DFT results

[DFT-r2SCAN] Mg4CdZnN4 (P4/mmm): calculated lowest direct bandgap = 1.67 eV
[DFT-HSE06] orthorhombic LiAl(N3)N (#31): calculated lowest direct bandgap = 4.21 eV
[DFT-HSE06] hexagonal GaN (#185): calculated lowest direct bandgap = 2.82 eV [expt.: GaN (P63mc): band gap = 3.3 eV (0 K, direct)]
[r2SCANh] orthorhombic Ti3GeO8 (#65): calculated lowest direct bandgap = 2.88 eV, calculated fundamental gap including spin–orbit effects = 2.88 eV, volumetric mass density = 4.74 g/cm³, energy above the convex hull of competing phases = 34 meV atom⁻¹
[r2SCAN+U] orthorhombic WMoO4 (#65): calculated lowest direct bandgap = 0.51 eV, calculated fundamental gap including spin–orbit effects = 0.42 eV
[r2SCAN+rVV10] w-BAs: calculated lowest direct bandgap = 2.44 eV [expt.: BAs (F-43m): smallest direct gap = 4.12 eV (298 K, ellipsometry)]
[DFT-HSE06] tetragonal LiGd3W3SiO16 (#81): calculated lowest direct bandgap = 5.17 eV
[DFT-HSE06] rhombohedral NaAl3O6H2 (#166): calculated lowest direct bandgap = 7.42 eV
[DFT-HSE06] CaAl2O4 (P21): calculated lowest direct bandgap = 6.12 eV
[DFT-r2SCAN] trigonal SrZnO2 (#156): calculated lowest direct bandgap = 2.32 eV [expt.: SrZnO2 (Pnma): band gap = 3.95 eV (nanostructure, optical absorption edge)]
[DFT-HSE06] ruarsite (RuAsS) (P21/c): calculated lowest direct bandgap = 2.02 eV, calculated fundamental gap including spin–orbit effects = 1.56 eV, volumetric mass density = 7.24 g/cm³, energy above the convex hull of competing phases = 12 meV atom⁻¹ [expt.: optical gap = 1.2 eV (arsenopyrite type, 298 K, approximate, diffuse reflectance), density = 7.08 g/cm³ (ruarsite)]
[DFT-HSE06] cubic Ge3OF4 (#198): calculated lowest direct bandgap = 4.99 eV
[DFT-HSE06] monoclinic Sb2O(SO4)2 (#15): calculated lowest direct bandgap = 4.62 eV, calculated fundamental gap including spin–orbit effects = 4.53 eV
[DFT-HSE06] tetragonal BeAl2Se4 (#121): calculated lowest direct bandgap = 3.36 eV
[DFT-HSE06] trigonal LaBiHf2O7 (#152): calculated lowest direct bandgap = 4.93 eV
[DFT-r2SCAN] cubic TiCuIn (#216): calculated lowest direct bandgap = 0.38 eV
[DFT-HSE06] PtSnO4 (C2/m): calculated lowest direct bandgap = 3.14 eV
[r2SCANh] Mg4CuAg3Sb4 (I-4m2): calculated lowest direct bandgap = 0.78 eV, volumetric mass density = 6.22 g/cm³, energy above the convex hull of competing phases = 26 meV atom⁻¹
[DFT-r2SCAN] CaNiO3 (Cmcm): calculated lowest direct bandgap = 0.54 eV
[DFT-HSE06] rhombohedral GaAlO3 (#148): calculated lowest direct bandgap = 6.17 eV [expt.: GaAlO3 (alloy, R-3c): band gap = 6.45 eV (film, XPS energy-loss onset)]
[DFT-HSE06] spinel CdAl2O4: calculated lowest direct bandgap = 4.49 eV
[DFT-HSE06] Ca3YGe2SbTeO14 (Pmna): calculated lowest direct bandgap = 4.26 eV, volumetric mass density = 5.31 g/cm³, energy above the convex hull of competing phases = 14 meV atom⁻¹
[PBE0] CaO: calculated lowest direct bandgap = 6.48 eV, volumetric mass density = 3.37 g/cm³, energy above the convex hull of competing phases = -927 meV atom⁻¹ [expt.: smallest direct gap = 6.88 eV (NaCl structure, 2 K, at X), density = 3.4 g/cm³ (cubic, 293 K)]
[r2SCAN+U] monoclinic SrW2O6 (#12): calculated lowest direct bandgap = 2.01 eV, calculated fundamental gap including spin–orbit effects = 1.91 eV